Simulation summary

LDA predicts that CrFe3Ge8 (space group C222) has a formation energy from the elements of -0.13 eV atom⁻¹.
AM05 predicts that HfZrN2 (space group P-3m1) (remark: doubtful: it includes the strain energy of another functional's geometry) has a formation energy from the elements of -1.50 eV atom⁻¹.
LDA predicts that Au4NCl (space group No. 119) has a formation energy from the elements of 0.48 eV atom⁻¹.
PBEsol predicts that lithium bismuthate (space group No. 146) has a formation energy from the elements of -1.17 eV atom⁻¹.
PET-OMAD-S (machine-learned potential) predicts that YSc3Al2N6 (space group Cm) has a formation energy from the elements of -1.65 eV atom⁻¹.
optB86b-vdW predicts that CeNi4Al (space group Cmmm) (remark: doubtful: it includes the strain energy of another functional's geometry) has a formation energy from the elements of -0.49 eV atom⁻¹.
PET-OMat-S (machine-learned potential) predicts that In3Al5As8 (space group Cm) has a formation energy from the elements of -0.37 eV atom⁻¹.
PBE predicts that KLaTi2O6 (space group Fm-3m) (remark: doubtful) has a formation energy from the elements of -3.01 eV atom⁻¹.
PBE gives IrAgCuAl9 (space group No. 99) a formation energy from the elements of -0.14 eV atom⁻¹.
PBEsol gives stannous fluoride (space group No. 225) a formation energy from the elements of -2.22 eV atom⁻¹. Experimentally, SnF2 (C2/c) has a formation enthalpy of -672.1 kJ/mol (at 298 K, by solution calorimetry).
PBE+SOC gives SnGe3 (space group No. 8) (remark: doubtful: it includes the strain energy of another functional's geometry) a formation energy from the elements of 0.06 eV atom⁻¹.
r2SCAN predicts that FeCoSn2 (space group No. 191) (remark: doubtful: it includes the strain energy of another functional's geometry) has a formation energy from the elements of 0.04 eV atom⁻¹.
r2SCAN predicts that TaNbS5 (space group I4mm) (remark: doubtful: it includes the strain energy of another functional's geometry) has a formation energy from the elements of -0.62 eV atom⁻¹.
r2SCAN gives In4GaAlAs6 (space group No. 8) a formation energy from the elements of -0.42 eV atom⁻¹.
PET-OMAD-S (machine-learned potential) gives HfZrCN (space group No. 156) a formation energy from the elements of -1.34 eV atom⁻¹.
LDA gives tungsten disulfide (space group No. 205) a formation energy from the elements of -0.38 eV atom⁻¹. In experiments on WS2 (P63/mmc), the formation enthalpy is -62 kcal/mol (298 K).
r2SCAN gives Hf3NbTi2N6 (space group No. 12) a formation energy from the elements of -1.84 eV atom⁻¹.
PET-OMAD-S (machine-learned potential) predicts that Ga4PBi2Sb (space group No. 121) has a formation energy from the elements of -0.06 eV atom⁻¹.
PBEsol predicts that Mn2SbCd (space group No. 187) (remark: doubtful: it includes the strain energy of another functional's geometry) has a formation energy from the elements of 0.43 eV atom⁻¹.
r2SCAN predicts that SnGe (space group No. 186) (remark: doubtful: it includes the strain energy of another functional's geometry) has a formation energy from the elements of 0.04 eV atom⁻¹.
WC predicts that Ti3Co2Ni2Si5 (space group No. 25) (remark: doubtful: it includes the strain energy of another functional's geometry) has a formation energy from the elements of -0.60 eV atom⁻¹.
r2SCAN predicts that CsSb4F13 (space group I-4) has a formation energy from the elements of -2.59 eV atom⁻¹.
SevenNet-0 (machine-learned potential) predicts that NbCo2Al (space group No. 123) has a formation energy from the elements of -0.38 eV atom⁻¹.
PBE predicts that W2MoO9 (space group No. 123) has a formation energy from the elements of -2.05 eV atom⁻¹.